Calculated properties

cubic GaN by BLYP -> V/N 12.3 Å^3/atom [experiment: GaN (P63mc): volume 11.52 Å³/atom (diffraction)]
SrTe, (001) film, about 13 Å thick, with Sn for the outermost Sr by r2SCAN -> E_vac − E_VBM 4.95 eV